{"compound": "Ni4TiSi3", "space_group": "R3, rhombohedral", "method": "r2SCAN", "heat of formation [eV/atom]": -0.43}
{"compound": "cubic perovskite SrZrO3", "method": "HSEsol", "theoretical smallest direct gap [eV]": 5.208}
{"compound": "LiICl2", "space_group": "R-3m, rhombohedral", "method": "LDA", "hole effective mass (harmonic mean over directions) [m_e]": 1.174}
{"compound": "Fe6PtNi", "space_group": "P4/mmm, tetragonal", "system": "uniaxial [110] strain of +1.5%", "method": "EAM (force field)", "remark": "doubtful: it relaxed to a cell whose proportions differ from the given one's by over 8%", "strain energy [meV/atom]": 0.949, "uniaxial stress (+ tensile, − compressive) [GPa]": 1.763}
{"compound": "Mo2S2SeTe", "space_group": "P3m1", "system": "+1.5% biaxial strain in the (0001) plane", "method": "PBE+D3(BJ)", "length of lattice vector a [angstrom]": 3.313, "lattice parameter c [angstrom]": 12.50, "density [g/cm^3]": 6.463, "average nearest-neighbor distance ⟨dNN⟩ [angstrom]": 2.491, "smallest first-neighbour distance of molybdenum [angstrom]": 2.416, "first-shell Mo bond distance (max.) [angstrom]": 2.711}
{"compound": "CrMoO6", "space_group": "P2_1/m, monoclinic", "method": "revTPSS", "remark": "doubtful: it includes the strain energy of another functional's geometry", "heat of formation [eV/atom]": -1.54}
{"compound": "AuCuO", "space_group": "Cmme, orthorhombic", "system": "under 1.5 GPa", "method": "LDA", "mean atomic volume [Å^3/atom]": 14.2}
{"compound": "MnVP2", "space_group": "Pmn2_1, orthorhombic", "system": "uniaxial [100] strain of -3%", "method": "AM05", "near-Fermi-level density of states (DOS, window half-width ≈ 0.2 eV) [states/eV per atom]": 0.820, "strain energy [meV/atom]": 7.336, "uniaxial stress (+ tensile, − compressive) [GPa]": -6.401}
{"compound": "Si5GeSb8", "space_group": "Pm, monoclinic", "method": "PBEsol", "mean atomic volume [Å^3/atom]": 31.5}
{"compound": "PbBi2ZrO6", "space_group": "R3", "method": "MACE-MPA-0+D3(BJ) (machine-learned potential)", "C44 [GPa]": 25.48, "Voigt-Reuss-Hill Poisson ratio ν_VRH": 0.390, "longitudinal wave velocity of the polycrystalline aggregate [km/s]": 3.433, "polycrystalline shear wave velocity [km/s]": 1.460, "Debye temperature from elastic constants [K]": 195.0}
{"compound": "CdZn2S3", "space_group": "P3m1, trigonal", "system": "uniaxial [1-100] strain of -1.2%", "method": "PBE", "hole effective mass (harmonic mean over directions) [m_e]": 0.488, "strain energy [meV/atom]": 0.792, "uniaxial stress (+ tensile, − compressive) [GPa]": -0.858}
{"compound": "Ta2O5", "space_group": "Pmm2, orthorhombic", "system": "uniaxial [001] strain of +1%", "method": "HSE06@PBE", "theoretical smallest direct gap [eV]": 4.495, "lab value": "unstrained Ta2O5 (Amm2): band gap = 4.0 eV (powder, diffuse reflectance)"}